DFT results

| Crystal | Symmetry | System | Functional | Remark | Computed bandgap [eV] | measured |
|---|---|---|---|---|---|---|
| MgBe2Te3 | Cmc21 | - | DFT-HSE06 | - | 3.16 | - |
| Sr16Ge7O28(PO4) | P1 | - | r²SCANh | - | 0.00 | - |
| GaAlAsP | R3m | - | DD-RSH-CAM with spin-orbit coupling | - | 2.13 | - |
| RbCuPdSe5 | P21/m | - | DFT-HSE06 | - | 1.77 | - |
| beta-MgMoO$_4$ | - | - | DFT-HSE06 | - | 5.20 | band gap = 4.97 eV (single crystal, optical absorption edge) |
| HgS$_3$Sn | C222$_1$ | - | DFT-r2SCAN | - | 1.47 | - |
| β-Br$_3$Sb | - | - | DFT-HSE06 | - | 3.79 | - |
| GaNiSc | C2/m | - | DFT-r2SCAN | - | 0.00 | - |
| As$_7$SbSe$_4$Te$_8$ | R3m | spin polarization neglected | HSE06+D3 | - | 0.52 | - |
| Sr2Pd3Sb3 | Immm | - | DFT-r2SCAN | - | 0.00 | - |
| CdAlSbTe | Pmn21 | - | DFT-HSE06 | - | 1.75 | - |
| FePS | P2$_1$/c | - | DFT-HSE06 | - | 1.19 | band gap = 0.25 eV (arsenopyrite type, ceramic, thermal gap, from data above 500 K, resistivity versus temperature) |
| In$_{20}$La$_{12}$O$_{47}$S | P1 | - | DFT-HSE06 | - | 3.22 | - |
| C$_2$Sc$_3$ | R-3m | - | r²SCAN+rVV10 | - | 0.00 | - |
| BiCaSe$_4$Y | P2/m | - | HSEsol | - | 1.56 | - |
| B$_2$C$_2$Mg | Pnnm | - | DFT-HSE06 | - | 2.20 | - |
| Cs3CdTe3 | P-1 | - | G0W0 with spin-orbit coupling | - | 2.51 | - |
| Zr6GaC4 | P63/mmc | - | DFT-r2SCAN | - | 0.00 | - |
| CrNiO$_8$Pr$_2$Sr$_2$ | Amm2 | - | DFT-HSE06 | 4f levels left out | 1.76 | - |
| As$_4$PbSr$_4$ | P-43n | - | r²SCAN+rVV10 | - | 0.61 | - |
| Ba$_9$O$_2$Sn$_3$ | P-3m1 | - | DFT-HSE06 | - | 0.00 | - |
| Ag$_{16}$O$_{32}$Si$_7$SnZn$_8$ | P1 | - | r²SCANh | - | 1.76 | - |
| La$_2$PSi | Cmcm | - | DFT-HSE06 | - | 0.00 | - |
| CdCu$_2$S$_2$SnTe$_2$ | C2 | - | DFT-HSE06 | - | 0.87 | - |
| B$_2$H$_2$K$_2$O$_{18}$P$_4$Y$_2$ | P-1 | - | DD-RSH-CAM with spin-orbit coupling | - | 10.29 | - |
| luzonite-type In$_{0.25}$Ga$_{0.75}$P | - | - | DFT-HSE06 | - | 2.05 | - |
| Ga$_2$SeSi | I-42d | - | HSE06+D3 | - | 1.81 | - |
| CaHg3Cd8S12 | P1 | - | HSEsol | - | 1.73 | - |
| B$_2$Ni$_5$O$_{10}$Zr | Pnma | - | DFT-HSE06 | - | 4.54 | - |
| O$_4$PbTi | I4$_1$md | permittivity: HSE06 | an optimally tuned hybrid with spin-orbit coupling and HSE06's permittivity | - | 2.81 | - |
| Bi3Te2Se | P-3m1 | - | HSE06 with spin-orbit coupling | - | 0.00 | - |
| Ba8Ca7La8Bi8CdO48 | C2/m | - | r²SCANh | - | 3.42 | - |